Calculated properties

orthorhombic YTlOSe (Pmm2) ((010)-plane biaxial strain: -0.8%) was studied in DFT-PBEsol, where its hole effective mass m$_h$* harmonically averaged over directions equals 0.498 m₀.
ZrPCl (P3m1) (-1.6% biaxial strain in the (0001) plane) was studied in DFT (LDA), where its strain-induced change in total energy equals 5.012 meV atom⁻¹ and its avg. in-plane stress (+ = tension) equals -2.329 GPa.
Within PET-OMat-S (machine-learned potential), tetragonal Sc$_2$YN$_3$ (I4/mmm) (constrained to the Sc$_2$InN$_3$ lattice) is found to have a bulk modulus B$_0$ of 213 GPa.
cubic Mg$_3$AsH$_3$ (Pm$\bar{3}$m) was studied in PET-MAD-S 1.6 (machine-learned potential), where its E$_{form}$ equals -0.08 eV per atom.
Be2Ta (Fd-3m) (at 3 GPa) was studied in PW91, where its theoretical bandgap energy equals 0.00 eV.
trigonal PbMo$_5$Ge$_6$ (P3m1) was studied in DFT-PBE, where its E$_{form}$ equals 0.39 eV per atom.
orthorhombic Sr$_2$YInTe$_5$ (Cmc2$_1$) was studied in DFT-PBE, where its cell volume per atom equals 34.9 A^3/atom.
orthorhombic TaNbRu$_5$Co (Immm) (+3% [100] uniaxial strain) was studied in DFT-r2SCAN, where its cell volume per atom equals 14.3 A^3/atom.
Within DFT-PBE, hexagonal Y$_2$InGaO$_6$ (P$\bar{6}$m2) (applied [11$\bar{2}$0]–[0001] shear of +3.6%) is found to have a hole effective mass m$_h$* harmonically averaged over directions of 1.242 m₀, a strain-induced change in total energy of 4.268 meV atom⁻¹ and a shearing stress (τ) of 2.785 GPa.
tetragonal PbTiO$_3$ was studied in DFT-PBEsol (remark: doubtful: it relaxed to a cell whose proportions differ from the given one's by over 8%), where its cell volume per atom equals 12.7 A^3/atom. Experimentally, it has a volume of 12.62 Å³/atom (298 K, diffraction).
monoclinic NaLi$_3$H$_8$N$_4$ (C2) was studied in DFT-PBE, where its effective mass of electrons equals 0.53 m₀.
orthorhombic GaB$_2$AsSb$_2$ (Imm2) was studied in DFT-PBEsol (remark: without LO-TO splitting), where its highest phonon wavenumber at q = 0 (without LO–TO splitting) equals 619 cm^-1.
HfZrN2 (P4/mmm) (+3% biaxial strain in the (001) plane) was studied in DFT-PBEsol, where its cell volume per atom equals 12.2 A^3/atom.
tetragonal NdFeSi (P4/nmm) (-4.5% (001) biaxial strain, out-of-plane dimension fixed) was studied in WC (remark: doubtful), where its N(E) within ~0.2 eV of E$_F$ equals 4.491 states/eV per atom, its spin polarization ratio near the Fermi energy equals 81.50 % and its largest local magnetic moment (spin contribution) equals 3.266 Bohr magnetons.
cubic PdInAl (F$\bar{4}$3m) was studied in DFT-PBE, where its mass per unit volume equals 6.837 g/cc, its ⟨d$_{NN}$⟩ equals 2.695 Å, its a-axis length equals 6.224 Å and its mean Pd-site bond distance (CN = 8) equals 2.695 Å.
Within DFT-PBEsol, Zr3Si3N8 (R3) is found to have a lowest zone-center optical phonon frequency (negative if imaginary) of 111.8 cm^-1.
Within DFT-PBE, CdMgCl4 (I-4) is found to have a cell volume per atom of 32.4 A^3/atom.
Within DFT-r2SCAN, rhombohedral InPbTe (R$\bar{3}$m) (under 6 GPa pressure) is found to have a N(E) within ~0.2 eV of E$_F$ of 0.330 states/eV per atom.
Within GLLB-SC, trigonal CdZnTe$_2$ (P3m1) is found to have a theoretical minimum vertical band gap of 1.432 eV.
Within DFT-PBEsol, HfWCo2 (P4/mmm) is found to have a N(E) within ~0.2 eV of E$_F$ of 0.958 states/eV per atom and a Fermi-surface average of v$_F$ of 2.987 10⁵ m/s.
Within DFT-PBE, trigonal MgCdSTe (P3m1) ((0001)-plane biaxial strain: +1%) is found to have a theoretical minimum vertical band gap of 0.669 eV.
Within MACE-MPA-0 (machine-learned potential), rock-salt SnSb (Fm-3m) is found to have a cell volume per atom of 29.3 A^3/atom. As measured, it has a volume of 28.79 Å³/atom (diffraction).
fcc Pt was studied in DFT-PBE, where its bulk modulus B$_0$ equals 252 GPa. Experiment gives Pt (Fm-3m) a bulk modulus of 278.3 GPa (298 K, isothermal).
rhombohedral Sc$_4$Al$_3$N$_7$ (R$\bar{3}$m) (29% unlike-species pairs, R$\bar{3}$m ordering) was studied in DFT-PBEsol, where its E$_{form}$ equals -1.72 eV per atom.
Within vdW-DF2, tetragonal Mg$_2$SSe (P$\bar{4}$m2) (-1% [110] uniaxial strain) is found to have a cell volume per atom of 26.1 A^3/atom.
In3Ga3NAs5 (Pm) (-0.8% uniaxial strain along [001]) was studied in DFT-HSE06 (remark: doubtful: the step to a band edge, which was taken from another method's bands, may not hold here), where its theoretical bandgap energy equals 0.00 eV.
hexagonal MgPb (P$\bar{6}$m2) was studied in revTPSS, where its cell volume per atom equals 26.2 A^3/atom.
Within r2SCAN+rVV10, trigonal TiSnSe$_4$ (P$\bar{3}$m1) is found to have a theoretical bandgap energy of 0.16 eV.
Within DFT-PBE, rhombohedral YZnGaO$_4$ (R3m) ((10$\bar{1}$0)-plane biaxial strain: -1.6%) (remark: doubtful) is found to have a hole effective mass m$_h$* harmonically averaged over directions of 1.623 m₀.
InLiH2F2 (R3m) (at 2 GPa) was studied in optB88-vdW, where its hole effective mass m$_h$* harmonically averaged over directions equals 0.831 m₀.
Within DFT-PBEsol, orthorhombic SnGeSi$_2$O$_8$ (Cmm2) is found to have a distance from tin to the furthest atom in its first coordination sphere of 2.024 Å.
Within SevenNet-l3i5 (machine-learned potential), CaCd2ZnO4 (P3m1) is found to have a G$_H$ of 20.50 GPa, a polycrystalline Young's modulus (Hill) of 57.32 GPa, a stiffness matrix element C11 of 122.4 GPa, a stiffness matrix element C12 of 78.60 GPa, a stiffness matrix element C13 of 77.87 GPa and a stiffness matrix element C33 of 130.5 GPa.